Within r2SCAN+rVV10, Zn₂Si₂As₃P (C2) is found to have a ρ of 4.46 g/cc, an E_hull (compound itself excluded from the hull) of 3 meV per atom and a cohesion energy of 3.51 eV/atom.
Within DFT (r2SCAN), Zr₄Sc₅N₁₀ (C2/m) is found to have a total magnetic moment per atom of 0.0 μB/atom.
Within DFT (r2SCAN), Cu₆Sr₂P₅ (I4/mmm) is found to have a mean atomic volume of 16 A^3/atom. As measured, it has a volume of 16.06 Å³/atom (293 K, diffraction).
Within DFT (r2SCAN), ZrTe4 (P21/m) is found to have a bulk modulus K of 15 GPa.
Within rev-vdW-DF2, TaTe₄I (P1̄) is found to have an E_f of -0.3 eV/atom.
Within Boltzmann equation in r2SCAN+rVV10, Mg3Te2Se (Cc) is found to have a relative coherence contribution to the lattice thermal conductivity at 300 K (BTE, r2SCAN) of 1.24 %, a r2SCAN Boltzmann-transport lattice thermal conductivity anisotropy (highest/lowest direction) at 300 K of 1.16, a minimum over directions of the lattice thermal conductivity κl at 300 K from r2SCAN Boltzmann transport of 7.84 W m⁻¹ K⁻¹, a mean relative spectral width of the phonon modes at 300 K from Boltzmann transport theory at the r²SCAN level of 0.76 % and an average lattice thermal conductivity at 300 K (r2SCAN+rVV10) of 8.58 W m⁻¹ K⁻¹.
ZnNi₂Mg₃ (Fd3̄m) was studied in DFT (r2SCAN), where its bulk modulus K equals 82 GPa.
Within Boltzmann equation in r2SCAN+U, with Ga's mass set to 54.9, wolframite-type TaGaO₄ (temperature: 300, grain: 50, mass of: Ga, mass: 54.9) is found to have a relative coherence contribution to the lattice thermal conductivity at 300 K (BTE, r2SCAN+U, mass of one element modified) of 4.73 %, a four-phonon scattering fraction for heat-carrying phonons at 300 K (BTE, r2SCAN+U, one element's mass changed) of 3.3 %, a phonon mean free path at 50% cumulative lattice thermal conductivity at 300 K (BTE, r2SCAN+U, one element's mass changed) of 39.0 nm, an a-axis lattice thermal conductivity at 300 K (BTE, r2SCAN+U, atomic mass of one element modified) of 10.02 W m⁻¹ K⁻¹, a κ_lat,b(300 K) from r²SCAN+U BTE calculations with the mass of one atomic species changed of 6.92 W m⁻¹ K⁻¹ and a c-axis lattice thermal conductivity at 300 K from the Boltzmann transport equation in r2SCAN+U with the atomic mass of one element modified of 11.71 W m⁻¹ K⁻¹.
Within TASK, Ba3SnBr2 (Immm) is found to have a calculated E_gap of 0.5 eV.
Within DFT (r2SCAN), a Co₁₂Ti₂P₇(112̄1) slab (P6̄) is found to have a surface energy per unit area of 2.1 J m⁻².
Within DFT (r2SCAN), AgMg2GaTe4 (I-4) (temperature: 300) is found to have a LTC in the direction of easiest heat flow at 300 K from the phonon Boltzmann equation at the r2SCAN level of 3.06 W m⁻¹ K⁻¹, an average lattice thermal conductivity κL at 300 K without isotope scattering (Boltzmann transport equation, r2SCAN) of 2.91 W m⁻¹ K⁻¹, a τ_4ph⁻¹/τ_tot⁻¹ for heat-carrying modes (r2SCAN-BTE, T = 300 K) of 22.1 %, a Λ50 at 300 K (phonon BTE, r2SCAN) of 106.6 nm, a lattice thermal conductivity along the a axis at 300 K from the Boltzmann transport equation with r2SCAN of 3.06 W m⁻¹ K⁻¹ and a lattice thermal cond. κ_latt ∥ b (T = 300 K, r2SCAN, Boltzmann eq.) of 3.06 W m⁻¹ K⁻¹.
Within the Bethe-Salpeter equation for an X-ray absorption spectrum (on r2SCAN's bands), BaGe2O5 (Cmce) (remark: at one of O's 4 sites) is found to have a BSE absorption cross-section at the first O K-edge peak of 1.89 Mb.
Cu2CdGeTe3Se (Cm) was studied in hybrid DFT (HSE06), where its calculated smallest direct band-gap energy Eg,dir equals 0.73 eV, its ρ equals 5.85 g/cc and its E_hull (compound itself excluded from the hull) equals 10 meV per atom.
MgHgCd2Se4 (I-42m) was studied in AMSET without the carriers' screening of phonons (r2SCAN's bands fitted to HSE06's, with spin-orbit coupling), where its μe (AMSET, 600 K) equals 98 cm2/V·s, its maximum n-type power factor at 600 K (AMSET) equals 3.1 μW/(cm K²), its S (AMSET, ne = 10¹⁹ cm⁻³, T = 600 K) equals -154 μV K⁻¹, its peak n-type ZT at 600 K with an assumed lattice thermal conductivity equals 0.16, its μe (AMSET, 600 K, second-best axis) equals 97 cm2/V·s and its Fröhlich scattering rate for electrons in the pristine material at 600 K equals 117.2 per ps.
Within DFT (r2SCAN), Ga₂Ba₂O₅ (Pbca) is found to have a ρ of 5.73 g/cc, an E_hull (compound itself excluded from the hull) of 27 meV per atom and a cohesion energy of 5.20 eV/atom.
AgSe₆Br₂ (P1̄) was studied in Boltzmann equation in the hybrid HSE06+D3 (remark: without scattering by spins, k-mesh untested), where its HSE06 anisotropy ratio (max/min) of the lattice thermal conductivity at 300 K equals 2.03, its phonon thermal conductivity κph at 300 K in the direction of poorest heat conduction, calculated with HSE06 equals 0.62 W m⁻¹ K⁻¹ and its average lattice thermal conductivity at 300 K from the Boltzmann transport equation (HSE06) equals 0.85 W m⁻¹ K⁻¹.
La₈Ge₅Te (I4̄) was studied in DFT-PBEsol, where its ρ equals 6.70 g/cc, its E_hull (compound itself excluded from the hull) equals 3 meV per atom and its density of states at the Fermi energy equals 0.92 per eV per atom.
Li2Cu5Zn5 (C2/m) was studied in DFT (r2SCAN), where its G equals 29 GPa and its E-modulus equals 79 GPa.
BiScO4 (P2/c) was studied in G0W0 from r2SCAN (with r2SCAN's spin-orbit coupling added), where its calculated G₀W₀+SOC gap difference Eg(direct) − Eg(fundamental) equals 0.05 eV.
Within hybrid DFT (HSE06), stannite ZnCu₂GeSe₄ (I4̄2m) is found to have an E_f of -0.5 eV/atom.
Sc₅SiSe₅ (C2/m) was studied in r2SCAN with the coupling to phonons, where its γ (r2SCAN, with SOC correction if any) equals 6.97 mJ/(mol K²).
Within DFT (r2SCAN), Ca3IrO6 (R-3) is found to have a calculated smallest direct band-gap energy Eg,dir of 1.06 eV and a bandgap calculated with spin–orbit coupling (SOC) of 0.86 eV.
Ni₂CaLiGe₂ (P3̄m1) was studied in DFT (r2SCAN), where its total magnetic moment per atom equals 0.0 μB/atom.
Y₄AsSe₃ (I4/mmm) was studied in DFT (r2SCAN), where its ρ equals 5.75 g/cc, its E_hull (compound itself excluded from the hull) equals 2 meV per atom, its cohesion energy equals 5.37 eV/atom and its density of states at the Fermi energy equals 0.40 per eV per atom.
hexagonal Pr₂O₃ was studied in r2SCAN+rVV10, where its mean atomic volume equals 16 A^3/atom. When Pr2O3 (P321) is measured, the volume is 15.40 Å³/atom (diffraction).
Within DFT (r2SCAN), NbTa₂B₄ (Immm) is found to have a G of 224 GPa and an E-modulus of 538 GPa.
Within DFT (r2SCAN), CaSiF₆ (Fm3̄m) is found to have a total magnetic moment per atom of 0.0 μB/atom.
SnTa2O6 (C2/c) was studied in DD-r2SCANH with spin-orbit coupling, where its calculated E_gap equals 3.4 eV.
Within DFT (r2SCAN), Nb3B4 (Immm) is found to have an electrical resistivity due to phonon scattering at 300 K along the least resistive direction of 8.02 μΩ·cm.
Ni₅Mn₃ (Cmmm) was studied in DFT (r2SCAN), where its largest atom-resolved magnetic moment equals 3.59 Bohr magnetons, its net magnetization equals 0.75 T, its unsigned degree of spin polarisation at EF equals 52 % and its magnetic energy difference ΔE = E_other − EFM (lowest-energy other order) equals -23 meV per magnetic atom.
AlCd₂AgTe₄ (I4̄2m) was studied in DFT (r2SCAN), where its lattice thermal conductivity along the a axis at 300 K from the Boltzmann transport equation with r2SCAN equals 2.33 W m⁻¹ K⁻¹, its lattice thermal cond. κ_latt ∥ b (T = 300 K, r2SCAN, Boltzmann eq.) equals 2.33 W m⁻¹ K⁻¹, its phonon thermal conductivity along the c axis at 300 K from r2SCAN Boltzmann transport calculations equals 2.30 W m⁻¹ K⁻¹, its Λ50 at 300 K (phonon BTE, r2SCAN) equals 115.0 nm, its average lattice thermal conductivity κL at 300 K without isotope scattering (Boltzmann transport equation, r2SCAN) equals 2.33 W m⁻¹ K⁻¹ and its τ_4ph⁻¹/τ_tot⁻¹ for heat-carrying modes (r2SCAN-BTE, T = 300 K) equals 23.8 %.
Within DFT-PBEsol, Co₂Zr₄N (Fd3̄m) is found to have a mean atomic volume of 15 A^3/atom.